DFT results

| compound | symmetry | system | theory | remark | result | expt. |
|---|---|---|---|---|---|---|
| Sc4InN5 | I4/m | (001) in-plane biaxial strain of +1.5%, no out-of-plane cell relaxation | DFT-PBEsol | - | hole mass (harmonic mean over directions) 0.432 m_e; energy relative to the unstrained cell 7.148 meV/atom; mean in-plane stress, positive in tension 6.687 GPa | - |
| simple cubic P | - | at 2.5 gigapascals | r2SCAN+D3(BJ) | - | volume 13.8 Å³ per atom | P (Cmce) at ambient pressure: volume 19.03 Å³/atom (293 K, diffraction) |
| Zr2TiS6 | P-31m | - | r2SCAN+rVV10 | - | hole mass (harmonic mean over directions) 0.691 m_e; shear modulus (Hill average) 26.80 GPa; Young's modulus (Hill average) 65.59 GPa; elastic constant C11 146.6 GPa; elastic constant C12 30.93 GPa | - |
| Pt3Pd3Nb2 | Pmmm | - | DFT-r2SCAN | - | formation energy -0.60 eV per atom | - |
| Sn2AgNiPd4 | Pmmm | - | DFT-r2SCAN | - | formation energy -0.30 eV per atom | - |
| MoNiSb2 | P63/mmc | - | BEEF-vdW | - | volume 19.2 Å³ per atom | - |
| Ir5Fe2 | Immm | - | DFT-HSE06 | not the ground state | magnetic moment 0.94 μB per atom | - |
| C6H12N2Te4 | P-1 | - | r2SCAN+D3(BJ) | - | onset of strong absorption (10 per μm) 1.783 eV; reflectance at 589 nm 27.83 %; refractive index at 589 nm 3.019; extinction coefficient at 589 nm 0.762; refractive index at 193 nm 1.728; extinction coefficient at 193 nm 1.392 | - |
| CoIr5 | Amm2 | udud magnetic order | BLYP | - | density of states within about 0.4 eV of the Fermi level 1.459 states/eV per atom; largest spin moment on one atom 1.501 μB | - |
| PtBaSi3 | I4mm | - | AM05 | - | density of states within about 0.2 eV of the Fermi level 0.342 states/eV per atom | - |
| Bi2UO6 | P-3m1 | - | mTASK | - | hole mass (harmonic mean over directions) 1.351 m_e | - |
| Ag4Tl4S6TeSe | P1 | +2.4% uniaxial strain along [001] | SevenNet-0 (machine-learned potential) | - | volume 27.9 Å³ per atom | - |